Calculations on a 2D slab of ordered Cd0.5Zn0.5Cl2 (C2/m) (1-layer-thick film) with LDA yield a computed band gap of 4.02 eV.
With PET-OMat-S (machine-learned potential), we obtain for CrZnTe2 (R-3m) (remark: not the ground state) a mean atomic volume of 23.7 Å^3/atom.
With LDA, we obtain for N_C (site 4 of 4) in TiSi3C4 (P3m1) (1 of 16 replaced) a unit-cell edge length a of 3.102 Å, a lattice parameter c of 10.32 Å, an average distance from the dopant site to its 4 nearest neighbors of 1.942 Å and a ΔV_atom/V_atom of -0.514 %.
In experiments on undoped BaZr0.5Sn0.5O3 (alloy, Pm-3m), the band gap is 4.2 eV (UV-vis diffuse reflectance at room temperature). Calculations on N_O (next to 2 Sn) in Ba2ZrSnO6 (P4/mmm) (N doping level: 8.33%) with HSE06 (remark: doubtful: the cells may be in different spin or electronic states, so their differences needn't come from the stated change) yield a computed largest eigenvalue gap in the neighborhood of the Fermi level of 2.114 eV and a computed energy separation between the highest filled and lowest empty states of 1.757 eV.
Calculations on the GeZrO4 (010) surface (Cmmm) (6.7 Å thin film) with PBEsol yield a CBM depth below vacuum of 5.68 eV.
Calculations on ordered W0.5Mo0.5Te2 (Cm) with SevenNet-0+D3(BJ) (machine-learned potential) yield a mean atomic volume of 24.4 Å^3/atom.
Calculations on CrPd3Co2O6 (C2/m) with PBEsol yield a formation enthalpy of -1.06 eV atom⁻¹.
With optB88-vdW, we obtain for Li_Ta (next to 4 Nb and 4 Ta) in ordered Ta0.75Nb0.25 (Fm-3m) (1 of 24 replaced) a mean density of states in a window of roughly ±0.4 eV centred on E_F of 1.243 states/eV per atom.
With HSE06, we obtain for the high-temperature LaBO3 (010) surface (10.3 Å thin film) a CBM depth below vacuum of 2.00 eV.
Calculations on InAlPAs (Pmn21) with LAK (remark: doubtful: it includes the strain energy of another functional's geometry) yield a formation enthalpy of -0.54 eV atom⁻¹.
Calculations on the CuNbO3 (100) surface (C2/m) (10.2 Å thin film) with PBE yield an IP of 5.49 eV.
With SevenNet-0+D3(BJ) (machine-learned potential), we obtain for H_i[0] in rutile GeO2 (P42/mnm) (germanium-rich, 24 atoms/cell) a ΔE_f of 0.59 eV.
Calculations on ordered Ta0.5Nb0.5N (P321) with r2SCAN yield a mean density of states in a window of roughly ±0.4 eV centred on E_F of 0.116 states/eV per atom.
With PBEsol, we obtain for the TaGeSi (0001) surface (P3212) (8.9 Å thin film) an average distance from each atom to its closest neighbor of 2.595 Å, a vertical distance between the film's topmost and bottommost nuclei of 7.048 Å and a min. internuclear distance of 2.524 Å.
With LDA, we obtain for a 2D slab of GeS2 (P42/nmc) (1-layer-thick film) an IP of 5.36 eV.
With HSE06@PBE, we obtain for the Ga2AlP3 (100) surface (I-4m2) (3.9 Å thin film) a CBM depth below vacuum of 3.41 eV.